DFT results

Task: estimate the PET-OMat-S (machine-learned potential) result for TiCoAl2 (space group Pmn2_1).
Answer: volume 14.1 Å³ per atom

Q: What does DFT (PBEsol) give for VGe3 (space group Pm-3n) (-0.75% uniaxial deformation along [111])?
A: The volume is 15.8 Å³ per atom.

Task: estimate the DFT (PBE) result for Mo2Al (space group Fm-3m).
Answer: volume 17.7 Å³ per atom

Task: estimate the GFN1-xTB (tight binding) result for B20 CoSi (space group P213).
Answer: volume 11.5 Å³ per atom

In the lab, InN (P63mc) shows a volume of 15.39 Å³/atom (diffraction).
Task: estimate the DFT (PBE) result for rock-salt InN (space group Fm-3m).
Answer: volume 13.0 Å³ per atom

Task: estimate the DFT (PBE) result for CoIrNi2Ge4 (space group Pm).
Answer: volume 14.4 Å³ per atom

Task: estimate the DFT (r2SCAN) result for BaAl2 (space group Fd-3m).
Answer: volume 25.7 Å³ per atom

In experiments on unstrained SiO2 (P3121), the volume is 12.58 Å³/atom (diffraction).
Task: estimate the DFT (PBEsol) result for low quartz (silica) (+1.5% uniaxial deformation along [0001]).
Answer: volume 13.1 Å³ per atom

Q: What does DFT (PBEsol) give for In3Al2As5 (space group Imm2)?
A: The volume is 25.9 Å³ per atom.

Experimentally, InSr2NbO6 (P21/c) has a volume of 13.35 Å³/atom (diffraction).
Task: estimate the DFT (PBEsol) result for InSr2NbO6 (space group P4/mmm).
Answer: volume 13.7 Å³ per atom

Task: estimate the MACE-MPA-0 (machine-learned potential) result for Mn2GaAlIn2 (space group P4mm) (remark: not the ground state).
Answer: volume 18.0 Å³ per atom

Task: estimate the DFT-LDA result for Sr2PbSnO6 (space group P4/mmm).
Answer: volume 13.9 Å³ per atom

Task: estimate the SevenNet-l3i5 (machine-learned potential) result for AuCo9In2 (space group Cmmm) (at 6 gigapascals).
Answer: volume 12.7 Å³ per atom

Q: What does MACE-MPA-0+D3(BJ) (machine-learned potential) give for MgSnO2 (space group P4mm)?
A: The volume is 17.1 Å³ per atom.

Task: estimate the DFT-LDA result for RuNiGa2 (space group P4/mmm).
Answer: volume 12.4 Å³ per atom

Measurements on CdO (Fm-3m) find a volume of 12.94 Å³/atom (diffraction).
Q: What does SCAN give for wurtzite CdO (space group P63mc)?
A: The volume is 16.3 Å³ per atom.

Q: What does SevenNet-l3i5 (machine-learned potential) give for Fe7PtPd6 (space group P4/mmm) (+1.5% (001) biaxial strain)?
A: The volume is 14.2 Å³ per atom.

When Cr3Si (Pm-3n) is measured, the volume is 11.81 Å³/atom (diffraction).
Q: What does DFT (PBEsol) give for trichromium silicide (Cr3Si) (space group Fm-3m)?
A: The volume is 11.3 Å³ per atom.

Q: What does DFT (PBE) give for MgCdHg2Te4 (space group Pmm2)?
A: The volume is 35.9 Å³ per atom.

Q: What does DFT (PBEsol) give for BaMn2Bi2 (space group I4/mmm) (+1.2% (100) biaxial strain)?
A: The volume is 27.7 Å³ per atom.

Q: What does MEAM (force field) give for γ-titanium aluminide (space group P4/mmm) (at 1.5 gigapascals)?
A: The volume is 16.4 Å³ per atom.

Task: estimate the PET-OMat-S (machine-learned potential) result for ScCd3C (space group Pm-3m).
Answer: volume 20.4 Å³ per atom

As measured, CdSe (P63mc) has a volume of 28.05 Å³/atom (diffraction).
Task: estimate the DFT (r2SCAN) result for zinc-blende cadmium selenide (space group F-43m).
Answer: volume 28.7 Å³ per atom

Task: estimate the PET-MAD-S 1.6 (machine-learned potential) result for InScAl2N4 (space group P3m1).
Answer: volume 12.7 Å³ per atom